Simulation summary

Calculations on hexagonal Ni2In with GGA-PBE yield an atomic volume of 14.2 Å^3/atom. Experimentally, it has a volume of 12.97 Å³/atom (diffraction).

With r2SCAN+rVV10, we obtain for Zr2O3Te (#25) a computed direct band gap of 0.959 eV.

With PBE+D3(BJ), we obtain for cubic aluminum phosphide (biaxially strained by -1.6% in the (001) plane) an atomic volume of 19.9 Å^3/atom.

With GW (G₀W₀@PBE), we obtain for vacancy-ordered double perovskite Cs2TeCl6 (Fm-3m) a computed bandgap energy of 4.23 eV. Experiment gives it an optical gap of 3.15 eV (powder, 300 K, UV-vis absorption).

Calculations on Li6ZnS4 (#186) with r²SCAN yield a crystallographic density D_x of 2.215 g/cm³, an average nearest-neighbor distance of 2.366 angstrom, a lattice parameter along the a axis of 8.064 angstrom, a cell length c of 6.264 angstrom and an average distance from the Li site to its first coordination shell of 2.910 angstrom.

With GGA-PBE, we obtain for Rh2CdGe3 (Fmm2) an atomic volume of 17.0 Å^3/atom.

With PBE+D3(BJ), we obtain for ReSTe (#187) a DOS at the Fermi level of 0.780 states/eV per atom, a spin polarization ratio near the Fermi energy of 13.43 % and a maximum site-projected spin moment of 0.354 μ_B.

Calculations on SiGe (Amm2) (+1.2% biaxial strain in the (100) plane) with GGA-PBE yield a lowest q = 0 optical phonon frequency ν_opt (minus sign if imaginary) of 77.33 cm-1.

Calculations on a sheet of CrOCl (+0.8% biaxial strain in its plane) with revPBE yield a total magnetic moment per atom of 1.00 μ_B/atom.

Calculations on GeSiO4 (F-43m) with AM05 yield an atomic volume of 19.4 Å^3/atom.

Calculations on Ga2Al3P4As (#44) with MS2 yield a computed bandgap energy of 1.84 eV.

With GGA-PBE, we obtain for TaNbO4 (#14) a N(E) within ~0.4 eV of E_F of 0.439 states/eV per atom.

Calculations on Ni3Pd (#164) with PET-OMat-S (machine-learned potential) yield a VRH shear modulus G of 61.61 GPa, a VRH-averaged elastic modulus E of 166.6 GPa, a C11 of 291.2 GPa, a C12 of 154.1 GPa, a C13 of 123.7 GPa and a C33 of 305.6 GPa.

With HSE, we obtain for MgCdCr4Se8 (#216) (ferromagnetic order) a computed bandgap energy of 1.33 eV.

With HSE06@PBE, we obtain for LaYAl2O6 (#121) ([100] axis strained uniaxially by +0.8%) a computed direct band gap of 5.477 eV.

Calculations on Ga2Al3P3As2 (R3m) (-1.5% biaxial strain in the (0001) plane) with PET-OMat-S (machine-learned potential) yield an atomic volume of 21.4 Å^3/atom.